ceria (CeO2) (Fm-3m), -2% uniaxial strain along [111]; SevenNet-0 (machine-learned potential); volume: 14 Å³/atom; vs measured: unstrained CeO2 (Fm-3m): volume 13.19 Å³/atom (295 K, diffraction)
wurtzite zinc oxide (P6$_3$mc), ε$_{biax}$ = +0.5% in the (0001) plane; Tersoff (force field); volume: 12 Å³/atom; vs measured: unstrained ZnO (P63mc): volume 11.90 Å³/atom (298 K, diffraction)
hexagonal diamond silicon (P6$_3$/mmc); r2SCAN meta-GGA; volume: 20 Å³/atom; vs measured: Si (Fd-3m): volume 20.02 Å³/atom (298 K, diffraction)
fluorite-type AuIn$_2$; PET-OMat-S (machine-learned potential); volume: 24 Å³/atom; vs measured: volume 22.91 Å³/atom (diffraction)
potassium lithium telluride (KLiTe) (P4/nmm); WC; volume: 29 Å³/atom; vs measured: volume 30.12 Å³/atom (diffraction)
antiperovskite BInSc$_3$ (Pm-3m); GGA-PBEsol; volume: 20 Å³/atom; vs measured: volume 18.96 Å³/atom (diffraction)
AsB$_3$N$_2$ (I-4m2), ε$_{biax}$ = +1.6% in the (001) plane; GGA-PBEsol; volume: 8 Å³/atom
ordered Ge$_{0.25}$Si$_{0.75}$ (P3m1), ε$_{biax}$ = -0.8% in the (0001) plane; GFN1-xTB (tight binding); volume: 22 Å³/atom
Be2TeSe (P-4m2); GGA-PBEsol; volume: 19 Å³/atom
Ru-Mo compound Ru$_3$Mo (Pm-3m); CHGNet 0.3.0 (machine-learned potential); volume: 14 Å³/atom
vanadium niobium nitride (VNbN$_2$) (P-6m2); revPBE; volume: 10 Å³/atom
W-Mo compound W$_2$Mo (P-3m1); GGA-PBEsol; volume: 16 Å³/atom
Zr2TaNbN4 (P-6m2); PW91; volume: 11 Å³/atom
ordered Sr$_{0.5}$Ca$_{0.5}$Te (P4/mmm); PET-OMAD-S (machine-learned potential); volume: 34 Å³/atom
ruthenium tungsten molybdenum carbide (RuW$_2$MoC$_4$) (Pmm2); r2SCAN meta-GGA; volume: 10 Å³/atom
NaN3 (R-3m), at 1.5 GPa; GGA-PBEsol; volume: 14 Å³/atom
zinc-blende ZnS (F-43m), +3% uniaxial deformation along [001]; Stillinger-Weber (force field); volume: 20 Å³/atom; vs measured: unstrained ZnS (F-43m): volume 19.09 Å³/atom (diffraction)
yttrium phosphide (Fm-3m); AM05; volume: 22 Å³/atom; vs measured: volume 22.69 Å³/atom (diffraction)
CaAl2Si2-type BaMg2As2 (P-3m1); DFT-LDA; volume: 26 Å³/atom
BLiO$_4$Si (I-4), P = 5 GPa; GGA-PBEsol; volume: 9 Å³/atom; vs measured: BLiO4Si (I-4) at ambient pressure: volume 9.29 Å³/atom (diffraction)
rock-salt SrS (Fm-3m), +1% uniaxial strain along [001]; LAK; volume: 28 Å³/atom; vs measured: unstrained SrS (Fm-3m): volume 27.26 Å³/atom (diffraction)
pyrite-type magnesium ditelluride; LAK; volume: 31 Å³/atom; vs measured: volume 28.89 Å³/atom (diffraction)
wurtzite silicon carbide, ε$_{biax}$ = -1.5% in the (0001) plane; EDIP (force field); volume: 10 Å³/atom; vs measured: unstrained SiC (P63mc): volume 10.34 Å³/atom (diffraction)
InNTi$_2$ MAX phase; r2SCAN meta-GGA; volume: 14 Å³/atom